According to MEAM (force field), 9R elemental lithium (+2% uniaxial strain parallel to [0001]) (remark: without LO-TO splitting) has a highest optical phonon frequency at Γ of 220 cm⁻¹.
According to MACE-MPA-0+D3(BJ) (machine-learned potential), K3Ca2SbO6 (#70) (-1.2% uniaxial strain parallel to [010]) has a volume of 14.9 Å3/atom.
At the r2SCAN level, YAl4N5 (#166) shows a calculated band gap E_g of 0.78 eV.
According to PBEsol, RuSn2 (I4/mcm) has a volume of 19.2 Å3/atom. In experiments on it, the volume is 19.37 Å³/atom (diffraction).
At the PBEsol level, Hf2ZrTiO8 (#6) (-1.2% uniaxial strain parallel to [001]) shows a strain energy per atom of 0.694 meV per atom and a longitudinal stress in uniaxial tension (+) or compression (−) of -1.524 GPa.
According to PBEsol, La2AlGaS6 (#123) has a theoretical density of 4.675 g/cm^3, an average nearest-neighbor distance of 2.508 Å, an a of 4.647 Å, a c lattice constant of 9.325 Å and an avg. NN distance at the S site (2 neighbors) of 2.326 Å.
According to SevenNet-l3i5 (machine-learned potential), BaPbZr2O6 (#38) has a volume of 15.3 Å3/atom.
At the r2SCAN level, Sn4Ta4C5Ge3 (#156) shows a density of states within about 0.4 eV of the Fermi energy of 0.511 states/eV per atom.
At the MACE-MPA-0 (machine-learned potential) level, MgZn5O6 (#146) (-1% (0001) biaxial strain) shows a volume of 12.2 Å3/atom.
According to PBEsol, Ga3PAs2 (#156) (remark: without LO-TO splitting) has a highest optical phonon frequency at Γ of 354 cm⁻¹.
According to PBE, V2CN (#164) (AFM stacking of FM (10-10) layers) has a calculated band gap E_g of 0.00 eV.
At the PBEsol level, Fe2Co (#155) (ε_biax = -2.25% in the (0001) plane, all other strains zero) shows an average nearest-neighbor distance of 2.362 Å, a shortest Fe–X distance (X in the first shell) of 2.362 Å and a maximum first-shell bond length around iron of 2.372 Å.
According to LDA, a sheet of CoVS2Br2 (+0.75% biaxial strain in its plane) has a largest local spin magnetic moment μ_spin of 1.536 Bohr magnetons, a strain energy per atom of 0.880 meV per atom and a mean in-plane 2D stress (positive = tensile) of 0.734 N/m.
At the PBEsol level, Al2S3 (Cc) shows a volume of 21.3 Å3/atom.
At the PBEsol level, PbHfO2S (#123) shows a lowest Γ-point phonon frequency excluding acoustic modes (imaginary reported as negative) of -99.12 cm⁻¹.
According to PBE, MnFePtCo9 (#156) (-2% (0001) biaxial strain) has a density of states within about 0.4 eV of the Fermi energy of 1.286 states/eV per atom, an electron spin polarization in an energy window around E_F of -40.85 %, a largest local spin magnetic moment μ_spin of 2.864 Bohr magnetons, a strain energy per atom of 12.88 meV per atom and a mean in-plane stress σ_∥ (positive = tensile) of -9.031 GPa.
According to WC, Ca2AuN (#225) (under 7.5 GPa) has a calculated band gap E_g of 0.23 eV.
At the optB86b-vdW level, cubic dipotassium hexabromorhenate (#225) (ε_biax = +2% in the (111) plane, all other strains zero) (remark: not the ground state) shows a largest local spin magnetic moment μ_spin of 2.352 Bohr magnetons.
According to PBE+D3(BJ), Be4I5Br3 (P1) (-1% biaxial strain in the (001) plane) has a strain energy per atom of 0.423 meV per atom and a mean in-plane stress σ_∥ (positive = tensile) of -0.182 GPa.
According to PBE, RhCuAl2 (P4mm) (-2% biaxial strain in the (001) plane) has a volume of 13.7 Å3/atom.
According to PBE, La4Ni3O8 (I4/mmm) (-1% biaxial strain in the (100) plane) has a strain energy per atom of 2.400 meV per atom and a mean in-plane stress σ_∥ (positive = tensile) of -2.553 GPa.
At the mBJ level, Mg2CdZn2O5 (R3m) shows an electron effective mass of 0.52 m0.
According to LDA, NbMoSe3Te (P3m1) (remark: doubtful: it includes the strain energy of another functional's geometry) has a ΔE_f of -0.65 eV/atom.
At the GLLB-SC level, B2AsSb (R3m) shows a hole conductivity effective mass (directional harmonic mean) of 0.222 m0.